Computed values

Task: estimate the DFT-PBE result for a 2D form of In$_{5}$AlSe$_{6}$.
Answer: formation energy -0.56 eV/atom

Task: estimate the optB86b-vdW result for a 2D form of brucite MgH$_{2}$O$_{2}$ [P$\bar{3}$m1, #164] (number of layers: 1).
Answer: hole mass (harmonic mean over directions) 1.121 m_e

Task: estimate the optB88-vdW result for a sheet of TaPtAs2Br2 [Pm] (1 layer) (remark: doubtful).
Answer: work function 5.10 eV

Task: estimate the SevenNet-l3i5 (machine-learned potential) result for CuAgLi$_{4}$Sb$_{2}$ [R3m, #160] (remark: without LO-TO splitting).
Answer: highest zone-center phonon 330 cm-1

Q: What does DFT-PBEsol give for the (100) surface of VWO$_{4}$ [Cmmm, #65] (6.6 Å thick) (remark: not the ground state)?
A: The surface energy is 0.90 J/m2.

Q: What does SCAN give for Rb$_{2}$SbCl$_{6}$ [Fm$\bar{3}$m, #225]?
A: The density of states within about 0.4 eV of the Fermi level is 0.256 states/eV per atom.

Q: What does DFT (LDA) give for Vac$_\text{O}^{×}$ (next to 1 Ge and 2 Sn) in SnGeO$_{4}$ [Cmmm, #65] (24-atom cell, chemical potentials of the pure elements) (remark: doubtful: it includes the strain energy of another functional's geometry)?
A: The formation energy is 3.97 eV.

Q: What does DFT-PBE give for the (11-20) surface of Na2TaNbO6 [R-3] (8.2 Å film)?
A: The computed band gap is 2.56 eV.

Q: What does DFT-PBE give for SnZnMgSiO$_{6}$ [R3, #146]?
A: The mean electronic relative permittivity is 3.937, the long-wavelength refractive index (mean over directions) is 1.984 and the birefringence (extraordinary less ordinary index) is -0.094.

Q: What does MACE-MPA-0 (machine-learned potential) give for Mo$_{2}$WSi$_{6}$ [Immm, #71] (remark: without LO-TO splitting)?
A: The highest zone-center phonon is 410 cm-1.

Q: What does DFT (LDA) give for a 2D form of GaTlSSe [P3m1, #156] (layer count 3)?
A: The cleavage energy is 0.21 J/m2.

Q: What does DFT (r2SCAN) give for the (001) surface of Si [C2/m, #12] (hydrogen-terminated film, 17.4 Å thick) (remark: doubtful: it includes the strain energy of another functional's geometry)?
A: The surface energy relative to the bulk and H2 molecules is -0.064 J/m².

Task: estimate the DFT-PBEsol result for the (100) surface of Ag$_{3}$LiCl$_{4}$ [C2/m, #12] (19.1 Å thick).
Answer: ionization potential 6.03 eV

Task: estimate the DFT-PBE result for Cd$_{5}$Se$_{2}$Te$_{3}$ [I$\bar{4}$m2, #119].
Answer: lattice constant a 4.574 Å and lattice constant c 32.08 Å

Q: What does MACE-MPA-0+D3(BJ) (machine-learned potential) give for In$_\text{Sb}^{×}$ in In$_{3}$As$_{2}$Sb [P3m1, #156] (24-atom cell, chemical potentials of the pure elements)?
A: The formation energy is 0.96 eV.

Task: estimate the DFT-PBE result for Pd$_{4}$Si$_{3}$Ge [Pm, #6] (remark: doubtful: it includes the strain energy of another functional's geometry).
Answer: formation energy -0.50 eV/atom

Task: estimate the DFT-PBEsol result for the (10$\bar{1}$0) surface of MnSb [P6$_{3}$/mmc, #194] (13.8 Å thick).
Answer: density of states within about 0.2 eV of the Fermi level 0.644 states/eV per atom, spin polarisation near the Fermi level -1.28 % and largest spin moment on one atom 3.246 μB

Q: What does DFT (r2SCAN) give for ZnMg$_{5}$O$_{6}$ [C2/m, #12]?
A: The volume is 9.3 Å³/atom.

Task: estimate the PBE+D3 result for a 2D form of tetragonal BiOI (number of layers: 1) (remark: doubtful: it includes the strain energy of another functional's geometry).
Answer: formation energy -1.08 eV/atom

Task: estimate the DFT-PBE result for Vac$_\text{Ag}^{×}$ in SnCu$_{2}$Ag [P2$_{1}$/m, #11] (32-site supercell).
Answer: density of states within about 0.4 eV of the Fermi level 0.263 states/eV per atom

Q: What does PBE+D3(BJ) give for a 2D form of InSbTe$_{3}$ [R3m, #160] (layer count 3) (remark: doubtful)?
A: The work function is 5.15 eV.

In the lab, Au (fcc, Fm-3m) shows a mean surface energy of 1.4 J/m².
Task: estimate the DFT-PBEsol result for the (110) surface of Au [Im-3m] (4.6 Å film).
Answer: surface energy 1.06 J/m2

In the lab, YIr (Pm-3m) shows a volume of 19.65 Å³/atom (diffraction).
Q: What does SevenNet-0 (machine-learned potential) give for B2 YIr [Pm-3m]?
A: The volume is 20.3 Å³/atom.

Q: What does DFT-PBEsol give for the (100) surface of In3GaTe2Se2 [C2] (4.1 Å film)?
A: The ionization potential is 5.25 eV.